With HSE, we obtain for O8Pb2Ti3 (C2/m) a calculated band gap of 2.86 eV.

Calculations on Cd6MgS2Te8Zn3 (P1) with HSE yield a calculated band gap of 1.56 eV.

Calculations on CdN2Ti (P3m1) (cell parameters taken from ZnTiN2) with DD-r2SCANH yield a calculated band gap of 2.35 eV.

With HISS, we obtain for PbSnO3 (Fd-3m) (at 6 GPa) a calculated band gap of 0.00 eV. In the lab, PbSnO3 (Fd-3m) at ambient pressure shows a band gap of 2.8 eV (powder, UV-vis diffuse reflectance).

Calculations on alpha-B (ε = +1.6% along [11-20], all other strain components zero) with TPSS yield a calculated band gap of 1.59 eV. In the lab, unstrained B (phase not stated) shows a band gap of 1.5 eV (approximate).

With HSE, we obtain for MgS3Te3Zn5 (P3m1) a calculated band gap of 1.17 eV.

Calculations on CrO8RbS2 (P-3) with r²SCAN yield a calculated band gap of 3.00 eV.

With vdW-DF, we obtain for B1 CV a calculated band gap of 0.00 eV. In the lab, CV (Fm-3m) shows a band gap of 0 eV (NaCl type, a metal, no gap).